Relaxed structures from a DFT study of Nb on Si's site in HfSiO4 (I41/amd)

They can include metastable forms and reference structures, such as a clean host or a free molecule. Learned potentials proposed many of the starting structures, and made any amorphous part.

A periodic cell (Hf42NbO168Si41, charge +1), relaxed in r2SCAN:
252
Lattice="-13.1625 0 5.9708 -6.5812 -13.1625 0 3.2906 3.2906 14.927" pbc="T T T"
O -4.511 -8.206 0.32
Si -3.288 -4.935 0.743
O -6.586 -12.852 1.014
O -6.585 -10.181 1.01
O -9.857 -12.731 1.833
O -3.292 -6.152 1.824
O -3.285 -3.719 1.825
Nb -6.584 -11.515 2.238
Si -6.579 -4.902 2.244
Hf -3.289 -1.647 2.241
O -7.796 -8.241 2.645
O -5.369 -8.239 2.644
O -1.212 -1.631 2.646
O -5.36 -1.633 2.656
O -11.987 -11.517 3.324
O -7.794 -4.927 3.32
O -5.363 -4.924 3.318
O -7.917 -11.518 3.465
Si -6.582 -8.228 3.729
Hf -9.87 -4.938 3.73
Hf -3.289 -4.934 3.731
Si -6.578 -1.64 3.735
Hf -9.977 -11.517 3.788
O -9.866 -7.014 4.144
O -3.298 -7.011 4.142
O -9.863 -2.863 4.139
O -3.282 -2.857 4.144
O -9.891 -9.447 4.157
O -3.307 -0.425 4.158
O -13.17 -9.458 4.812
O -6.582 -9.466 4.797
O -13.163 -7.031 4.809
O -6.582 -7.017 4.811
O -6.578 -2.858 4.811
O -6.585 -0.425 4.816
O 0.001 -0.406 4.799
Hf -13.197 -11.523 5.239
Si -9.875 -8.225 5.231
Hf -13.161 -4.977 5.213
Hf -6.582 -4.931 5.222
Si -9.868 -1.648 5.219
Si -3.29 -1.647 5.231
Hf -6.582 -11.518 5.349
O -15.26 -11.519 5.64
O -11.09 -4.943 5.635
O -8.656 -4.937 5.636
O -4.508 -4.932 5.632
O -2.073 -4.932 5.632
O -17.704 -11.518 5.651
O -11.113 -11.516 5.661
O -8.671 -11.515 5.705
O -15.241 -8.238 6.303
O -11.091 -8.226 6.31
O -8.654 -8.233 6.306
O -4.511 -8.234 6.302
O -11.089 -1.666 6.293
O -8.657 -1.639 6.305
O -4.506 -1.649 6.309
O -2.07 -1.637 6.306
Si -16.471 -11.518 6.723
Hf -13.164 -8.241 6.719
Hf -6.584 -8.211 6.723
Si -9.873 -4.938 6.715
Si -3.29 -4.932 6.71
Hf -13.158 -1.753 6.664
Hf -6.581 -1.65 6.72
Si -9.897 -11.514 6.752
O -13.166 -10.309 7.136
O -13.165 -6.179 7.13
O -6.584 -6.151 7.125
O -13.161 -3.761 7.128
O -6.586 -3.721 7.125
O -6.583 0.425 7.136
O -6.581 -10.3 7.157
O 0.002 0.43 7.157
O -16.479 -10.303 7.804
O -9.894 -10.295 7.822
O -9.872 -6.152 7.796
O -3.292 -6.149 7.786
O -9.876 -3.72 7.795
O -3.289 -3.716 7.791
O -9.895 0.43 7.805
O -3.313 0.429 7.82
Si -13.138 -11.523 8.214
Hf -16.452 -8.223 8.208
Hf -9.877 -8.222 8.217
Hf -3.289 -8.223 8.199
Si -13.162 -4.972 8.215
Si -6.585 -4.934 8.206
Hf -9.868 -1.65 8.21
Hf -3.291 -1.641 8.215
Si 0.006 1.646 8.242
O -14.382 -8.238 8.625
O -11.949 -8.233 8.627
O -7.798 -8.224 8.621
O -5.366 -8.224 8.62
O -11.948 -1.632 8.616
O -7.798 -1.644 8.623
O -5.366 -1.645 8.623
O -1.212 -1.645 8.62
O -14.348 -11.519 9.297
O -11.931 -11.518 9.299
O -14.379 -4.949 9.289
O -11.946 -4.95 9.29
O -7.8 -4.934 9.286
O -5.367 -4.934 9.279
O -1.214 1.646 9.305
O 1.23 1.646 9.297
O -18.413 -11.519 9.436
Hf -9.865 -11.512 9.717
Si -13.166 -8.233 9.706
Si -6.582 -8.225 9.701
Hf -9.871 -4.934 9.701
Hf -3.291 -4.921 9.683
Si -13.16 -1.644 9.702
Si -6.581 -1.642 9.704
Si 0.004 -1.645 9.701
Hf -16.353 -11.518 9.761
O -16.438 -9.446 10.126
O -9.867 -9.437 10.125
O -9.873 -7.006 10.116
O -3.294 -7.001 10.096
O -9.877 -2.859 10.114
O -3.289 -2.849 10.107
O -9.852 -0.427 10.127
O -3.283 -0.42 10.121
O -13.161 -9.447 10.788
O -6.581 -9.441 10.782
O -13.166 -7.015 10.782
O -6.583 -7.009 10.781
O -13.161 -2.856 10.783
O -6.584 -2.858 10.781
O -6.578 -0.425 10.784
O 0.005 -0.429 10.781
Si -16.453 -8.224 11.197
Si -9.874 -8.219 11.198
Si -3.298 -8.222 11.157
Hf -13.161 -4.942 11.193
Hf -6.583 -4.93 11.187
Si -9.868 -1.648 11.201
Si -3.287 -1.638 11.193
Hf -6.547 1.644 11.21
Hf 0.009 1.643 11.202
O -15.21 -11.52 11.629
O -11.088 -4.934 11.606
O -8.655 -4.935 11.605
O -4.51 -4.903 11.579
O -2.071 -4.904 11.58
O 2.08 1.613 11.591
O -4.49 1.654 11.616
O -2.062 1.657 11.616
O -17.653 -11.52 11.675
O -4.512 -8.222 12.245
O -15.239 -8.221 12.277
O -11.088 -8.22 12.279
O -8.656 -8.218 12.277
O -8.653 -1.65 12.281
O -11.089 -1.639 12.276
O -4.503 -1.634 12.273
O -2.071 -1.636 12.273
Si -3.291 -4.905 12.65
Hf -13.162 -8.225 12.688
Hf -6.598 -8.223 12.679
Si -9.871 -4.935 12.684
Hf -13.16 -1.66 12.695
Hf -6.578 -1.647 12.688
Hf 0.003 -1.648 12.684
Si -9.842 1.642 12.719
Si -3.274 1.662 12.694
O -13.145 -10.3 13.105
O -6.566 -10.297 13.102
O -13.159 -6.152 13.094
O -6.573 -6.154 13.097
O -13.159 -3.721 13.096
O -6.583 -3.719 13.093
O -6.562 0.429 13.103
O 0.002 0.43 13.097
O -3.292 -6.135 13.695
O -3.289 -3.693 13.745
O -16.421 -10.3 13.785
O -9.861 -10.287 13.772
O -9.869 -6.15 13.765
O -9.871 -3.721 13.765
O -9.838 0.423 13.789
O -3.279 0.445 13.769
Hf -3.299 -8.225 14.053
Hf -9.877 -8.218 14.182
Si -13.159 -4.938 14.176
Si -6.582 -4.934 14.173
Hf -9.864 -1.654 14.185
Hf -3.286 -1.608 14.169
Si -6.565 1.645 14.183
Si 0.005 1.645 14.178
O -14.38 -8.225 14.589
O -11.947 -8.223 14.595
O -7.792 -8.224 14.593
O -5.344 -8.225 14.607
O -7.789 -1.652 14.593
O -11.943 -1.648 14.591
O -5.356 -1.643 14.592
O -1.214 -1.639 14.59
O -14.378 -4.935 15.249
O -5.362 -4.917 15.247
O -11.945 -4.937 15.257
O -7.794 -4.942 15.259
O -7.78 1.643 15.26
O -5.351 1.648 15.264
O 1.225 1.624 15.251
O -1.208 1.656 15.262
Hf -3.291 -4.829 15.615
Si -13.167 -8.226 15.67
Si -6.581 -8.226 15.675
Hf -9.871 -4.937 15.668
Si -6.573 -1.648 15.672
Hf -9.853 1.632 15.674
Hf -3.283 1.661 15.678
O -16.455 -9.449 16.076
O -9.881 -9.436 16.088
O -9.882 -7.007 16.086
O -9.868 -2.873 16.083
O -3.288 -2.821 16.083
O -9.867 -0.444 16.087
O -3.286 -0.403 16.088
O -13.168 -9.442 16.751
O -13.171 -7.01 16.751
O -6.568 -7.013 16.761
O -13.16 -2.861 16.75
O -6.572 -2.865 16.752
O -6.574 -0.433 16.752
Si -9.904 -8.222 17.163
Hf -13.161 -4.933 17.157
Hf -6.584 -4.934 17.166
Si -9.868 -1.66 17.164
Hf -6.569 1.641 17.161
O -11.089 -4.946 17.576
O -8.655 -4.949 17.578
O -8.645 1.613 17.558
O -4.502 1.655 17.582
O -15.246 -8.223 18.215
O -11.113 -8.226 18.247
O -11.084 -1.663 18.244
O -8.652 -1.665 18.244
Hf -13.168 -8.227 18.649
Si -9.863 1.614 18.63
Si -9.874 -4.954 18.654
O -13.176 -6.157 19.069
O -13.157 -3.721 19.064
O -6.592 2.864 19.071
O -9.864 0.399 19.72
O -9.867 2.846 19.672
Si -13.162 -4.935 20.144
O -11.942 -1.651 20.562

A periodic cell (Hf42NbO168Si41, charge -1, atomic moments summing to 1.6 μB), relaxed in r2SCAN:
252
Lattice="-13.1625 0 5.9708 -6.5812 -13.1625 0 3.2906 3.2906 14.927" pbc="T T T"
O -4.499 -8.195 0.312
Si -3.288 -4.935 0.746
O -6.581 -12.837 0.842
O -6.58 -10.194 0.835
O -9.845 -12.734 1.836
O -3.29 -6.153 1.824
O -3.288 -3.718 1.825
Nb -6.59 -11.513 2.235
Si -6.579 -4.927 2.234
Hf -3.273 -1.632 2.24
O -7.797 -8.255 2.642
O -5.367 -8.252 2.641
O -1.214 -1.618 2.643
O -5.355 -1.64 2.654
O -11.968 -11.517 3.333
O -7.794 -4.931 3.315
O -5.363 -4.927 3.313
O -7.905 -11.518 3.641
Si -6.581 -8.236 3.723
Hf -9.868 -4.941 3.728
Hf -3.29 -4.935 3.724
Si -6.571 -1.643 3.733
Hf -9.89 -11.517 3.828
O -3.3 -7.003 4.148
O -9.855 -2.868 4.134
O -3.281 -2.866 4.148
O -9.902 -9.434 4.168
O -9.863 -7.007 4.152
O -3.319 -0.437 4.165
O -13.167 -9.45 4.815
O -6.582 -9.418 4.847
O -13.159 -7.023 4.81
O -6.582 -7.002 4.791
O -6.575 -2.861 4.808
O -0.001 -0.454 4.849
O -6.582 -0.43 4.817
Hf -13.184 -11.52 5.232
Si -9.878 -8.217 5.238
Hf -13.161 -4.959 5.228
Hf -6.582 -4.937 5.215
Si -9.861 -1.651 5.213
Si -3.295 -1.654 5.234
Hf -6.586 -11.517 5.315
O -17.652 -11.518 5.599
O -11.086 -4.941 5.636
O -8.656 -4.932 5.637
O -4.509 -4.931 5.632
O -2.073 -4.933 5.632
O -15.239 -11.518 5.658
O -11.126 -11.514 5.68
O -8.687 -11.513 5.795
O -15.234 -8.235 6.299
O -11.094 -8.216 6.318
O -8.665 -8.221 6.321
O -4.502 -8.223 6.316
O -11.077 -1.675 6.284
O -4.512 -1.655 6.314
O -8.65 -1.638 6.298
O -2.082 -1.647 6.318
Hf -13.159 -1.66 6.628
Si -16.473 -11.516 6.725
Hf -13.167 -8.237 6.723
Hf -6.584 -8.226 6.712
Si -9.872 -4.931 6.717
Si -3.291 -4.932 6.706
Hf -6.585 -1.646 6.721
Si -9.931 -11.511 6.788
O -13.169 -10.303 7.145
O -13.165 -6.171 7.133
O -6.59 -6.152 7.117
O -13.161 -3.744 7.121
O -6.592 -3.719 7.122
O -6.587 0.426 7.144
O -6.589 -10.286 7.172
O -0.006 0.417 7.173
O -16.488 -10.3 7.805
O -9.875 -6.146 7.799
O -3.289 -6.148 7.783
O -9.873 -3.714 7.796
O -3.294 -3.716 7.788
O -9.906 0.43 7.806
O -9.938 -10.29 7.856
O -3.358 0.429 7.853
Si -13.166 -11.52 8.224
Hf -16.468 -8.237 8.208
Hf -9.876 -8.219 8.227
Hf -3.289 -8.224 8.211
Si -13.163 -4.948 8.205
Si -6.591 -4.937 8.197
Hf -9.885 -1.631 8.209
Hf -3.295 -1.638 8.219
Si -0.004 1.647 8.232
O -14.386 -8.23 8.625
O -11.951 -8.224 8.634
O -7.802 -8.219 8.628
O -5.365 -8.22 8.624
O -11.947 -1.618 8.613
O -7.805 -1.645 8.621
O -5.372 -1.648 8.627
O -1.217 -1.649 8.623
O -14.372 -11.517 9.305
O -11.952 -11.515 9.309
O -14.379 -4.946 9.285
O -11.947 -4.947 9.287
O -7.803 -4.935 9.281
O -5.37 -4.937 9.265
O -1.224 1.646 9.306
O 1.224 1.647 9.289
O -18.433 -11.52 9.607
Hf -9.879 -11.509 9.733
Si -13.172 -8.227 9.706
Si -6.582 -8.225 9.702
Hf -9.875 -4.93 9.7
Hf -3.291 -4.921 9.669
Si -13.161 -1.635 9.696
Si -6.59 -1.643 9.702
Si 0.002 -1.645 9.698
Hf -16.448 -11.516 9.794
O -16.43 -9.433 10.134
O -9.867 -9.433 10.141
O -9.873 -7.002 10.123
O -3.29 -6.998 10.096
O -9.88 -2.866 10.12
O -3.292 -2.843 10.098
O -9.845 -0.438 10.134
O -3.288 -0.418 10.133
O -13.163 -9.44 10.79
O -6.586 -9.443 10.78
O -13.17 -7.009 10.782
O -6.587 -7.006 10.777
O -13.162 -2.87 10.761
O -6.593 -2.86 10.777
O -6.582 -0.43 10.786
O -0.001 -0.431 10.778
Si -16.451 -8.216 11.202
Si -9.87 -8.213 11.208
Si -3.294 -8.218 11.17
Hf -13.162 -4.934 11.187
Hf -6.584 -4.933 11.18
Si -9.868 -1.654 11.205
Si -3.288 -1.641 11.196
Hf -6.571 1.646 11.197
Hf 0.004 1.644 11.191
O -4.512 -4.866 11.547
O -2.068 -4.867 11.547
O -15.203 -11.519 11.644
O -11.09 -4.937 11.607
O -8.658 -4.935 11.604
O -4.501 1.653 11.621
O -2.07 1.651 11.62
O -17.645 -11.519 11.761
O -4.522 -8.218 12.231
O -15.234 -8.213 12.282
O -11.088 -8.214 12.283
O -8.654 -8.214 12.287
O -11.081 -1.65 12.288
O -8.651 -1.657 12.284
O -4.507 -1.64 12.271
O -2.07 -1.643 12.271
Si -3.29 -4.877 12.615
Hf -13.16 -8.224 12.691
Hf -6.581 -8.224 12.692
Si -9.872 -4.939 12.685
Hf -13.162 -1.644 12.683
Hf -6.579 -1.647 12.688
Hf 0.003 -1.647 12.681
Si -9.816 1.643 12.749
Si -3.283 1.654 12.698
O -13.141 -10.298 13.107
O -6.578 -10.307 13.09
O -13.152 -6.151 13.093
O -6.583 -6.145 13.085
O -13.155 -3.718 13.088
O -6.59 -3.718 13.089
O -6.562 0.427 13.105
O -0.006 0.424 13.093
O -3.291 -6.122 13.607
O -3.29 -3.684 13.727
O -16.384 -10.297 13.811
O -9.866 -10.292 13.774
O -9.872 -6.154 13.766
O -9.868 -3.726 13.767
O -9.803 0.418 13.815
O -3.284 0.436 13.771
Hf -3.293 -8.225 14.088
Hf -9.869 -8.223 14.191
Si -13.153 -4.934 14.168
Si -6.589 -4.933 14.169
Hf -9.866 -1.657 14.191
Hf -3.286 -1.63 14.182
Si -6.559 1.645 14.181
Si -0.003 1.641 14.172
O -14.375 -8.22 14.592
O -11.943 -8.224 14.596
O -7.806 -8.225 14.615
O -5.389 -8.226 14.558
O -11.942 -1.652 14.595
O -7.789 -1.662 14.597
O -5.359 -1.647 14.591
O -1.212 -1.639 14.59
O -14.374 -4.932 15.235
O -5.373 -4.909 15.24
O 1.212 1.615 15.242
O -11.941 -4.933 15.253
O -7.801 -4.947 15.254
O -7.77 1.643 15.261
O -5.344 1.644 15.261
O -1.215 1.655 15.256
Hf -3.291 -4.92 15.577
Si -13.161 -8.226 15.673
Si -6.571 -8.227 15.682
Hf -9.866 -4.945 15.673
Si -6.572 -1.657 15.674
Hf -9.854 1.63 15.674
Hf -3.278 1.654 15.681
O -16.453 -9.447 16.085
O -9.88 -9.44 16.096
O -9.882 -7.012 16.093
O -9.866 -2.881 16.086
O -3.288 -2.839 16.074
O -9.868 -0.457 16.087
O -3.286 -0.412 16.09
O -13.158 -9.446 16.747
O -13.16 -7.005 16.746
O -13.156 -2.861 16.746
O -6.568 -0.438 16.749
O -6.555 -7.012 16.765
O -6.574 -2.871 16.755
Si -9.883 -8.226 17.177
Hf -6.567 -4.952 17.168
Hf -13.159 -4.933 17.15
Si -9.868 -1.667 17.168
Hf -6.567 1.64 17.155
O -11.087 1.575 17.536
O -8.642 1.574 17.533
O -11.083 -4.941 17.576
O -8.65 -4.945 17.579
O -4.496 1.648 17.581
O -15.227 -8.219 18.2
O -11.106 -8.227 18.25
O -11.086 -1.668 18.244
O -8.65 -1.67 18.243
Si -9.865 1.584 18.6
Hf -13.171 -8.227 18.661
Si -9.867 -4.947 18.657
O -13.162 -6.145 19.056
O -13.15 -3.717 19.059
O -6.577 2.853 19.057
O -9.866 2.833 19.586
O -9.866 0.388 19.705
Si -13.154 -4.932 20.139
O -11.945 -1.653 20.562

A periodic cell (Hf42NbO168Si41, charge -3, atomic moments summing to 1.5 μB), relaxed in r2SCAN:
252
Lattice="-13.1625 0 5.9708 -6.5812 -13.1625 0 3.2906 3.2906 14.927" pbc="T T T"
O -4.501 -8.2 0.331
Si -3.289 -4.916 0.757
O -6.443 -12.813 0.995
O -6.553 -10.236 0.996
O -9.996 -12.675 1.832
O -3.284 -6.137 1.835
O -3.289 -3.695 1.829
O -8.853 -10.557 2.23
Si -6.577 -4.935 2.238
Hf -3.294 -1.566 2.225
Nb -7.124 -11.58 2.435
O -1.212 -1.604 2.649
O -7.782 -8.161 2.651
O -5.348 -8.221 2.668
O -5.36 -1.652 2.656
O -7.784 -4.925 3.329
O -5.358 -4.93 3.319
O -11.965 -11.482 3.35
Si -6.579 -8.225 3.731
Hf -9.867 -4.986 3.714
Hf -3.29 -4.929 3.728
Si -6.572 -1.645 3.737
Hf -9.764 -11.545 3.846
O -9.857 -2.882 4.129
O -9.941 -9.441 4.173
O -9.876 -6.991 4.2
O -3.287 -7.001 4.162
O -3.283 -2.883 4.16
O -3.294 -0.463 4.166
O -13.158 -9.425 4.822
O -13.163 -7.003 4.83
O -6.57 -6.994 4.813
O -6.569 -2.861 4.815
O -0.018 -0.45 4.832
O -6.572 -0.434 4.821
O -6.575 -9.393 4.871
Hf -13.153 -11.507 5.218
Si -9.893 -8.22 5.238
Hf -13.158 -4.935 5.237
Hf -6.583 -4.939 5.223
Si -9.859 -1.67 5.213
Si -3.289 -1.675 5.239
Hf -6.546 -11.496 5.26
O -17.635 -11.502 5.596
O -11.091 -4.93 5.648
O -8.648 -4.928 5.649
O -4.506 -4.937 5.647
O -2.068 -4.939 5.649
O -15.228 -11.513 5.662
O -11.114 -11.535 5.713
O -8.657 -11.521 5.704
O -15.238 -8.229 6.308
O -11.097 -8.224 6.338
O -8.672 -8.24 6.324
O -4.497 -8.22 6.331
O -11.068 -1.694 6.293
O -8.644 -1.653 6.295
O -4.505 -1.659 6.32
O -2.079 -1.663 6.325
Si -16.468 -11.513 6.724
Hf -13.17 -8.23 6.727
Hf -6.587 -8.224 6.726
Si -9.87 -4.931 6.718
Si -3.288 -4.94 6.721
Hf -13.148 -1.612 6.665
Hf -6.583 -1.636 6.718
Si -9.886 -11.522 6.762
O -13.174 -10.295 7.146
O -13.167 -6.161 7.146
O -6.585 -6.145 7.132
O -13.165 -3.73 7.13
O -6.579 -3.712 7.136
O -6.595 0.425 7.145
O -6.597 -10.271 7.196
O -0.021 0.41 7.184
O -16.483 -10.298 7.806
O -9.88 -10.302 7.837
O -3.283 -6.154 7.804
O -9.873 -6.148 7.8
O -9.864 -3.72 7.805
O -3.29 -3.724 7.802
O -9.893 0.422 7.789
O -3.293 0.422 7.837
Si -13.187 -11.517 8.221
Hf -16.472 -8.231 8.215
Hf -9.875 -8.224 8.22
Hf -3.293 -8.229 8.232
Si -13.163 -4.934 8.212
Si -6.581 -4.931 8.211
Hf -9.883 -1.634 8.207
Hf -3.291 -1.648 8.224
Si -0.01 1.647 8.23
O -14.387 -8.227 8.634
O -11.952 -8.224 8.642
O -7.806 -8.203 8.644
O -5.366 -8.208 8.641
O -11.935 -1.66 8.635
O -1.223 -1.661 8.638
O -7.802 -1.643 8.616
O -5.366 -1.636 8.628
O -14.394 -11.514 9.302
O -11.955 -11.518 9.292
O -14.376 -4.937 9.297
O -11.946 -4.938 9.292
O -7.798 -4.934 9.288
O -5.36 -4.934 9.28
O -1.224 1.643 9.317
O 1.219 1.642 9.295
O -18.541 -11.577 9.435
Hf -16.556 -11.517 9.727
Si -13.173 -8.226 9.713
Si -6.585 -8.216 9.723
Hf -9.871 -4.931 9.703
Hf -3.28 -4.939 9.699
Si -13.159 -1.648 9.702
Si -6.59 -1.639 9.697
Si 0.001 -1.646 9.708
Hf -3.299 1.648 9.724
O -16.456 -9.435 10.134
O -9.885 -9.439 10.129
O -9.877 -7.004 10.115
O -3.292 -7.012 10.124
O -9.882 -2.865 10.125
O -3.296 -2.855 10.114
O -9.851 -0.436 10.121
O -3.288 -0.428 10.13
O -13.162 -9.44 10.794
O -6.586 -9.447 10.779
O -13.172 -7.008 10.79
O -6.582 -6.995 10.792
O -13.167 -2.875 10.775
O -6.591 -2.859 10.761
O -6.586 -0.429 10.783
O -0.004 -0.431 10.788
Hf -13.178 -11.516 11.186
Si -16.452 -8.221 11.21
Si -9.877 -8.217 11.201
Si -3.304 -8.226 11.219
Hf -13.16 -4.939 11.2
Hf -6.577 -4.936 11.199
Si -9.873 -1.645 11.2
Si -3.288 -1.645 11.204
Hf 0.003 1.653 11.199
O -15.2 -11.52 11.647
O -11.09 -4.972 11.603
O -8.662 -4.903 11.605
O -4.494 -4.924 11.571
O -2.06 -4.895 11.577
O -4.511 1.64 11.609
O -2.08 1.646 11.625
O -17.623 -11.511 11.679
O -15.232 -8.225 12.289
O -11.091 -8.211 12.278
O -8.657 -8.22 12.261
O -4.524 -8.215 12.286
O -8.657 -1.658 12.281
O -11.093 -1.621 12.273
O -4.508 -1.634 12.272
O -2.07 -1.648 12.277
Hf -13.154 -8.231 12.707
Si -9.876 -4.933 12.688
Si -3.28 -4.909 12.654
Hf -13.162 -1.632 12.691
Hf -6.578 -1.645 12.687
Hf 0.001 -1.645 12.695
Si -9.826 1.643 12.725
Si -3.302 1.639 12.697
Hf -6.589 -8.228 12.76
O -6.487 -3.704 13.034
O -13.153 -10.305 13.109
O -6.544 -10.329 13.066
O -13.149 -6.151 13.108
O -6.661 -6.119 13.113
O -13.148 -3.718 13.099
O -6.565 0.424 13.106
O 0.003 0.421 13.112
O -3.268 -6.134 13.687
O -9.965 -3.7 13.731
O -3.296 -3.699 13.739
O -16.418 -10.301 13.803
O -9.903 -10.309 13.773
O -9.819 -6.146 13.774
O -9.838 0.422 13.798
O -3.297 0.421 13.771
Hf -9.827 -8.235 14.197
Hf -3.292 -8.207 14.231
Si -13.137 -4.931 14.185
Si -6.623 -4.874 14.168
Hf -9.87 -1.662 14.193
Hf -3.292 -1.653 14.198
Si -6.57 1.638 14.184
Si 0 1.653 14.178
O -7.79 -8.417 14.528
O -11.957 -8.253 14.581
O -14.383 -8.226 14.608
O -5.414 -8.148 14.624
O -7.793 -1.658 14.594
O -5.367 -1.666 14.596
O -11.951 -1.636 14.595
O -1.211 -1.635 14.598
O -7.869 -4.522 15.119
O -5.399 -4.957 15.239
O -14.366 -4.933 15.249
O -1.226 1.646 15.245
O -11.928 -4.932 15.267
O -7.786 1.639 15.262
O -5.359 1.634 15.268
O 1.206 1.671 15.264
Hf -3.303 -4.982 15.64
Si -13.155 -8.238 15.679
Hf -9.806 -4.954 15.677
Si -6.581 -1.698 15.687
Hf -9.866 1.634 15.68
Hf -3.285 1.655 15.68
Si -6.635 -8.029 15.769
O -16.469 -9.446 16.106
O -9.865 -9.448 16.108
O -10.026 -7.029 16.081
O -7.459 -6.662 16.134
O -9.918 -2.861 16.08
O -3.278 -2.841 16.074
O -9.868 -0.442 16.094
O -3.291 -0.416 16.096
O -6.581 -0.453 16.742
O -13.159 -9.458 16.753
O -13.158 -7.015 16.752
O -13.154 -2.862 16.756
O -6.55 -2.89 16.788
Hf -6.559 -5.128 17.117
Si -9.877 -8.218 17.183
Hf -13.137 -4.941 17.16
Si -9.879 -1.66 17.171
Hf -6.573 1.623 17.165
O -11.089 -4.927 17.6
O -8.661 -4.877 17.574
O -11.085 1.598 17.55
O -8.649 1.613 17.559
O -4.5 1.644 17.587
O -15.227 -8.228 18.232
O -8.661 -1.662 18.247
O -11.1 -8.247 18.267
O -11.093 -1.649 18.254
Si -9.873 1.621 18.631
Hf -13.17 -8.232 18.672
Si -9.861 -4.919 18.662
O -13.157 -6.142 19.065
O -13.157 -3.712 19.075
O -6.579 2.842 19.068
O -9.873 0.412 19.717
O -9.889 2.85 19.662
Si -13.162 -4.931 20.151
O -11.945 -1.643 20.573
